Computed values

crystal  space group  system  method  result  experiment
Sc4ZrN5  I4/m  -  linear response in r²SCAN  r2SCAN electron-phonon coupling strength 0.26  -
orthorhombic BaCdF₄  Cmc2₁  -  G0W0 from r²SCAN  fast impact-ionisation onset E_onset (electrons, G0W0) 14.25 eV; computed E_g (G0W0, as used in the ionization rates) 7.62 eV; G0W0 electron lifetime at 15 eV above the CBM 6.39 fs  -
MoSi2-type FeAl₂  I4/mmm  pH: 7  a Pourbaix diagram (r²SCAN, with tabulated energies of ions and oxides)  aqueous decomposition free energy ΔG_pbx at 1.23 V and pH 7 6.52 eV/atom; fraction of atoms, not counting oxygen and hydrogen, that pass into solution or the gas phase at pH 7 and a potential of 1.23 V 0.00 %; volume of O-bearing solid corrosion products normalized to the volume of material consumed (pH 7, 1.23 V) 3.1  -
hexagonal Zr₂SnN  P6₃/mmc  (202̄1) surface  r²SCAN  surface energy σ 1.39 J m-2  -
rhombohedral CdInSbTe  R3m  -  r²SCAN  r2SCAN electron-phonon coupling constant λ at a doping of 0.1 holes per atom 0.36; r2SCAN ω_ln for hole doping of 0.1 per atom 6.3 meV; r2SCAN superconducting transition temperature from anisotropic theory with 0.1 holes per atom 0.1 K; r2SCAN T_c for p-type doping of 0.1 holes per atom 0.1 K  -
rhombohedral Ge₄Sb₂Te₇  R3̄m  -  r²SCAN+D4  density 6.31 g cm⁻³; formation energy ΔE_cp relative to the most competing phases 36 meV atom⁻¹  density = 6.408 g/cm³ (trigonal, calculated from lattice parameters)
tetragonal PtInGe  P4/nmm  -  Meep, on r²SCAN  WGP extinction ratio at 365 nm 24.0 dB; pass-axis transmittance of the wire grid at 365 nm 65 %  -
MnPt5  Cmmm  (010) surface  r²SCAN  surface energy σ 1.89 J m-2  -
cubic ZnMn₂S₄  Fd3̄m  -  Meep, on r²SCAN  WGP extinction ratio at 248 nm 25.1 dB; pass-axis transmittance of the wire grid at 248 nm 46 %  -
monoclinic RbHoBr₄  C2/c  -  the Bethe-Salpeter equation (on r²SCAN's bands)  BSE-calculated electron–hole binding energy of the lowest-lying spin-singlet exciton 1.685 eV; E(S_1) − E(T_1) 137.1 meV; oscillator strength of the first bright exciton along its strongest polarization direction 0.7 per nm³; total oscillator strength density of the lowest-lying bright exciton 0.23 per nm³; energy of the first non-dark singlet exciton relative to the lowest singlet 169 meV; energy offset ΔE of the lowest optically bright exciton from the lowest singlet state 363 meV  -
monoclinic Zn₂Sn₂Sb₃As  C2  -  r²SCAN+rVV10  net spin moment 0.00 μB per atom  -
trigonal CaSb₄Te₇  P3̄m1  -  r²SCAN+rVV10  net spin moment 0.00 μB per atom  -
ZnAl4As4Se  R3m  temperature: 300, mass of: Se, mass: 32.1  Boltzmann equation in the hybrid HSE06, with Se's mass set to 32.1  average lattice thermal conductivity at room temperature from the Boltzmann transport equation (HSE06, mass of one element changed) 30.04 W m⁻¹ K⁻¹; lattice thermal conductivity along the most conductive direction at room temperature from the Boltzmann transport equation (HSE06, atomic mass of one element changed) 33.34 W m⁻¹ K⁻¹; lattice thermal conductivity along the least conductive direction at room temperature (BTE, HSE06, atomic mass of one element changed) 23.43 W m⁻¹ K⁻¹; HSE06 BTE anisotropy factor of κ_lat (max/min over directions) at room temperature with the mass of one atomic species changed 1.42; average κ_L without isotope scattering at room temperature (HSE06 BTE, one element's mass modified) 30.78 W m⁻¹ K⁻¹; average fractional linewidth Γ/ω at room temperature from the HSE06 phonon BTE with a fictitious mass for one atomic species 0.60 %  -
Ni2MnTe3  P63/mmc  -  r²SCAN+rVV10  shear modulus 31 GPa; Young's modulus 80 GPa  -
rhombohedral La₂InTe  R3̄m  -  derived from first-order quasi-harmonic phonons in HSE06 (with r²SCAN's k-mesh correction)  adiabatic-to-isothermal elastic relaxation strength at room temperature with the HSE06 hybrid functional 10.77 parts per thousand  -
orthorhombic MgNiIn₄  Cmcm  (112) surface, non-spin-polarized  r²SCAN+rVV10  electron work function 4.11 eV  -
beta-GaSe  -  -  HSE06+D3  computed energy band gap 1.76 eV  band gap = 2.0 eV
double perovskite LiBa₂ReO₆  Fm3̄m  -  r²SCAN+rVV10  net spin moment 0.00 μB per atom  -
olivine Co₂SiO₄  -  -  r²SCAN  computed smallest direct band-gap energy E_g,dir 1.36 eV  -
tetragonal BaSrMo₂O₆  P4/mmm  (101) surface  r²SCAN  surface energy σ 1.56 J m-2  -
orthorhombic MgCd₂Se₃  Imm2  -  r²SCAN  density 4.81 g cm⁻³; formation energy ΔE_cp relative to the most competing phases 3 meV atom⁻¹; atomization energy per atom 2.90 eV/atom  -
zinc-blende GaN  F4̄3m  -  r²SCAN  average volume per atom 11.4 Å³ per atom  GaN (P63mc): volume = 11.52 Å³/atom (diffraction)
catangasite (Ca₃Ga₃TaSi₂O₁₄)  -  -  HSE  computed smallest direct band-gap energy E_g,dir 5.99 eV; computed E_g^SOC 5.87 eV; density 4.60 g cm⁻³; formation energy ΔE_cp relative to the most competing phases -6 meV atom⁻¹  density = 4.63 g/cm³ (langasite type, single crystal, 298 K)
cubic Cu₃Ru₄O₁₂  Im3̄  -  r²SCAN  ΔE_f -1.02 eV/atom  -